beta-copper gallium oxide | PBE | density 5.567 g/cm³ | mean distance to the nearest neighbour 1.897 Å | lattice constant a 5.455 Å | lattice constant b 6.587 Å | lattice constant c 5.488 Å | mean distance from the Cu site to its 4 nearest neighbours 2.200 Å; vs expt.: a = 5.46, b = 6.61, c = 5.274 Å (293 K, synchrotron powder X-ray diffraction, on the paper's own axes); CuGaO2 (R-3m): density = 6.034 g/cm³ (X-ray)
In4N3Sb [P3m1] | PBE | density 6.334 g/cm³ | mean distance to the nearest neighbour 2.269 Å | lattice constant a 3.514 Å | lattice constant c 15.27 Å | mean distance from the N site to its 4 nearest neighbours 2.175 Å
Co2FeMg [P4/mmm] | PBE | density 6.471 g/cm³ | mean distance to the nearest neighbour 2.493 Å | lattice constant a 2.893 Å | lattice constant c 6.071 Å | mean distance from the Mg site to its 8 nearest neighbours 2.670 Å
IrCuAl3 [P3m1] | PBEsol | density 7.359 g/cm³ | mean distance to the nearest neighbour 2.478 Å | lattice constant a 4.176 Å | lattice constant c 5.031 Å | mean distance from the Ir site to its 11 nearest neighbours 2.620 Å
PtCd2 [Fm-3m] | PBE (remark: doubtful) | density 10.33 g/cm³
Hg6S5Te [P3m1] | PBEsol | density 7.664 g/cm³ | mean distance to the nearest neighbour 2.571 Å | lattice constant a 4.232 Å | lattice constant c 20.84 Å | mean distance from the Hg site to its 4 nearest neighbours 2.600 Å
Ga3B2Sb5 [R3m] | PBEsol | density 5.803 g/cm³ | mean distance to the nearest neighbour 2.433 Å | lattice constant a 4.065 Å | lattice constant c 50.36 Å | mean distance from the B site to its 4 nearest neighbours 2.396 Å
Tl3NbSe4 [I-43m] | PBE | density 6.532 g/cm³ | mean distance to the nearest neighbour 2.743 Å | lattice constant a 8.040 Å | mean distance from the Nb site to its 4 nearest neighbours 2.418 Å
Ti2Ta3C3Sn2 [P3m1] | PBEsol | density 8.777 g/cm³ | mean distance to the nearest neighbour 2.217 Å | lattice constant a 3.255 Å | lattice constant c 18.81 Å | mean distance from the Ta site to its first shell of neighbours 2.046 Å
TaPtNi2Si4 [Pm] | PBEsol | density 9.400 g/cm³ | mean distance to the nearest neighbour 2.336 Å | lattice constant a 5.357 Å | lattice constant b 2.933 Å | lattice constant c 6.837 Å | β of the conventional cell 95.03 °
V4Ag5 [I4/mmm] | PBEsol | density 8.931 g/cm³ | mean distance to the nearest neighbour 2.587 Å | lattice constant a 9.497 Å | lattice constant c 3.064 Å | mean distance from the Ag site to its first shell of neighbours 2.908 Å
Pb2Si3C3Sn2 [P3m1] | rev-vdW-DF2 | density 6.831 g/cm³ | mean distance to the nearest neighbour 2.187 Å | lattice constant a 3.242 Å | lattice constant c 20.62 Å | mean distance from the Pb site to its first shell of neighbours 3.094 Å